Simulation summary

Formula; Space group; Functional; Result; measured
Tl2O; R-3m; r²SCAN; "a-axis lattice constant 3.539 Å; lattice parameter c 39.529 Å"; a = 3.516, c = 37.84 Å (diffraction)
zinc-blende AlAs; -; vdW-DF2; "longitudinal sound velocity 5.68 km/s; transverse sound velocity 3.41 km/s; Debye temp. 383 K"; longitudinal speed of sound 5.7 km/s (approximate, derived from GaAs/AlAs superlattice line frequencies with elastic model, along growth axis, Raman folded acoustic phonons), Debye temperature 417 K (cubic, 300 K)